First-principles data

When unstrained CdTe (F-43m) is measured, the volume is 34.01 Å³/atom (diffraction). cadmium telluride (CdTe) (+1.2% uniaxial strain along [001]) was studied in DFT-PBEsol, where its average volume per atom equals 33.9 A^3/atom.

Cd1 S4 Zn3 (P3m1) (+1% biaxial strain in the (0001) plane) was studied in DFT-PBEsol, where its average volume per atom equals 20.8 A^3/atom.

C1 O6 Si2 (C2) (at 2 GPa) was studied in DFT (LDA), where its average volume per atom equals 9.8 A^3/atom.

LaIr3Si2 (P6/mmm) (at 2.5 GPa) was studied in DFT-PBEsol, where its average volume per atom equals 16.4 A^3/atom.

In the lab, YPO4 (I41/amd) shows a volume of 11.94 Å³/atom (diffraction). xenotime YPO4 (I41/amd) was studied in MACE-MPA-0 (machine-learned potential), where its average volume per atom equals 12.4 A^3/atom.

When unstrained Na3Sb (P63/mmc) is measured, the volume is 29.48 Å³/atom (diffraction). Within DFT (r2SCAN), sodium antimonide (Na3Sb) (Pmm2) (+1.6% uniaxial strain along [010]) is found to have an average volume per atom of 28.5 A^3/atom.

Within GFN1-xTB (tight binding), Al1 Ga5 N6 (R3) (-1.6% biaxial strain in the (0001) plane) is found to have an average volume per atom of 12.5 A^3/atom.

Within DFT-PBE, Ba1 Cu1 F3 (Pm-3m) is found to have an average volume per atom of 15.7 A^3/atom.

Within revPBE, F4 Pb1 Pd1 (I4/mcm) is found to have an average volume per atom of 17.0 A^3/atom.

Se5 Ta1 V1 (Pm) was studied in PET-OMAD-S (machine-learned potential), where its average volume per atom equals 28.1 A^3/atom.

Within MACE-MPA-0 (machine-learned potential), Ba3 O9 Ti2 Zr1 (Cmmm) is found to have an average volume per atom of 13.9 A^3/atom.

O6 Ru1 Sn1 Sr2 (I4/m) (+4.5% uniaxial strain along [110]) was studied in MACE-MPA-0 (machine-learned potential), where its average volume per atom equals 13.5 A^3/atom.

Within rev-vdW-DF2, hexagonal Ge2Sb2Te5 (P-3m1) (at 3 GPa) is found to have an average volume per atom of 28.3 A^3/atom.

Within DFT-PBEsol, La-123 (Ba2LaCu3O7) (Pmmm) (+3% biaxial strain in the (001) plane) is found to have an average volume per atom of 14.0 A^3/atom.

As measured, BaSnO3 (Pm-3m) has a volume of 13.87 Å³/atom (diffraction). perovskite barium tin oxide was studied in PET-OMat-S (machine-learned potential), where its average volume per atom equals 14.7 A^3/atom.

LaLuO3 (Pnma) (-0.8% biaxial strain in the (010) plane) was studied in MACE-MPA-0 (machine-learned potential), where its average volume per atom equals 14.5 A^3/atom.

Within WC, P4 Tl1 Y3 Zn1 (P-43m) (-1.6% biaxial strain in the (001) plane) is found to have an average volume per atom of 28.7 A^3/atom.

Within PBE+D3(BJ), S2 Se2 Sn1 Zr1 (Cm) is found to have an average volume per atom of 23.8 A^3/atom.

In the lab, CuCrP2S6 (Pc) shows a volume of 19.53 Å³/atom (diffraction). CCPS (CuCrP2S6) (C2) was studied in rev-vdW-DF2, where its average volume per atom equals 18.8 A^3/atom.

Within DFT (r2SCAN), As3 Ga1 In2 (I-4m2) is found to have an average volume per atom of 26.5 A^3/atom.

Cs2AuF4 (I4/mmm) (+2.4% biaxial strain in the (001) plane) was studied in DFT-PBEsol, where its average volume per atom equals 22.3 A^3/atom.

Within DFT-PBEsol, C3 Mo2 Nb2 Ta2 (C2/m) (+1.5% biaxial strain in the (001) plane) is found to have an average volume per atom of 13.5 A^3/atom.

C1 Ge2 Si1 (R3m) (at 9 GPa) was studied in DFT-PBE, where its average volume per atom equals 14.6 A^3/atom.

Measurements on ScRh (Pm-3m) find a volume of 16.45 Å³/atom (diffraction). B2 ScRh was studied in DFT-PBEsol, where its average volume per atom equals 16.2 A^3/atom.

Mg1 O2 Zn1 (P-3m1) was studied in MACE-MPA-0+D3(BJ) (machine-learned potential), where its average volume per atom equals 9.7 A^3/atom.

Within DFT-PBEsol, Ge3Si3N8 (P-6) is found to have an average volume per atom of 11.4 A^3/atom.

Ge1 Si4 (C2/m) was studied in DFT-PBEsol, where its average volume per atom equals 20.5 A^3/atom.

As measured, InAs (F-43m) has a volume of 27.79 Å³/atom (diffraction). Within RPBE, indium(III) arsenide (InAs) (Pa-3) is found to have an average volume per atom of 28.5 A^3/atom.

Pb3Zn2S3Se2 (Cm) was studied in DFT (r2SCAN), where its average volume per atom equals 27.2 A^3/atom.

Within DFT-PBEsol, RbCuTiN2 (P-4m2) (+0.75% uniaxial strain along [001]) is found to have an average volume per atom of 16.4 A^3/atom.

strontium hafnate (SrHfO3) (R3m) was studied in PET-OMAD-S (machine-learned potential), where its average volume per atom equals 13.8 A^3/atom.

Within DFT (r2SCAN), O4 Si1 Sn1 (Cmmm) is found to have an average volume per atom of 9.9 A^3/atom.